formula & space group & case & method & remark & result & expt. \\
\hline
orthorhombic ZnGeN2 & Pna2_1, orthorhombic & uniaxial [001] strain of +2% & PBEsol+D3(BJ) & - & hole mass (harmonic mean over directions) 0.470 m_e & - \\
Ca3InNSb2 & Immm, orthorhombic & - & DFT-r2SCAN & - & density of states within about 0.2 eV of the Fermi level 0.088 states/eV per atom & - \\
PbSnMgTe3 & Imm2, orthorhombic & - & DFT-PBEsol & - & volume 30 Å³ per atom & - \\
InYAl2N4 & P3m1 & - & DFT-PBEsol & - & electron effective mass 0.21 electron masses & - \\
MoSi2 & P4/mmm, tetragonal & in the FeSi2 lattice & PBEsol+SOC & - & density of states within about 0.2 eV of the Fermi level 0.650 states/eV per atom & - \\
SnS3 & P4/nmm, tetragonal & - & DFT-HSE06 & - & density of states within about 0.2 eV of the Fermi level 0.233 states/eV per atom & - \\
Ag2CoGeSe4 & Pmn21 & spins up-down-up-down & rev-vdW-DF2 & - & density of states within about 0.4 eV of the Fermi level 0.452 states/eV per atom; largest spin moment on one atom 1.929 μB; energy relative to the parallel start -35.18 meV per Co atom & - \\
Sr3MgFe2O9 & P-3m1, trigonal & -3% equibiaxial strain in (0001) & SOGGA11 & doubtful & electron effective mass 2.20 electron masses & - \\
PbCdSe2 & P3m1, trigonal & - & optB88-vdW & - & computed smallest direct gap 0.905 eV & - \\
TaTi2S2Se4 & Cm, monoclinic & in the TaSn2S2Se4 lattice & PBEsol+SOC & - & magnetic moment 0.1 μB per atom & - \\
Ca2HfMoO6 & Fm-3m, cubic & - & r²SCAN+rVV10 & doubtful: it includes the strain energy of another functional's geometry & formation energy -3.1 eV per atom & - \\
Ca3SiO & Pnma, orthorhombic & - & PBE0 & - & computed smallest direct gap 1.228 eV & band gap = 0.87 eV (powder, diffuse reflectance) \\
C2H4P4 & Cc & - & HSE06+D3 & - & computed band gap 3.1 eV & - \\
C14H4S12 & P-1, triclinic & +3% strain along the [010] axis, no transverse cell relaxation & rVV10 & doubtful & electron effective mass 2.67 electron masses & - \\
VRe2 & Fd-3m, cubic & - & DFT-r2SCAN & doubtful & longitudinal speed of sound in a polycrystal 5.179 km/s; transverse speed of sound in a polycrystal 2.637 km/s; elastic Debye temperature 351.7 K & - \\
MgY2Ag & P4mm, tetragonal & - & DFT-r2SCAN & - & lattice constant a 3.704 Å; lattice constant c 7.482 Å; density 5.016 g/cm³; mean distance to the nearest neighbour 3.097 Å & - \\